Computed values

compound	symmetry	system	method	remark	result	expt.
MoTiHf2N4	P2/m	-	HSE03	-	calculated band gap 0.0 eV	-
GaTi3	Pm-3n	-	GGA-PBEsol	-	volume per atom 16 A^3/atom	GaTi3 (P63/mmc): volume 16.54 Å³/atom (diffraction)
InAgGeSe4	I-4	+1.5% uniaxial strain along [001], other dimensions held	AM05	-	strain energy 0.724 meV per atom; stress along the uniaxial loading direction (positive for tension) 0.613 GPa	-
WNi3MgZn	I4/mmm	-	GGA-PBEsol	-	incompressibility 164 GPa	-
Zn2Cd2Se3Te	C2	-	PBE0	-	calculated band gap 2.3 eV	-
Pb2ZnMgBr8	C2/m	-4.5% uniaxial strain along [010]	r2SCAN+D3(BJ)	-	calculated band gap 2.8 eV	-
Rb2TiCl4Br2	I4/mmm	-	r²SCAN	-	lowest Γ-point phonon frequency excluding acoustic modes (imaginary reported as negative) 23.98 1/cm	-
Fe4VMg	F-43m	-	r²SCAN	doubtful	D(E) averaged from about 0.2 eV below to about 0.2 eV above EF 0.358 states/eV per atom; DOS spin polarization near EF -6.35 %; largest local magnetic moment (spin contribution) 2.619 μ_B	-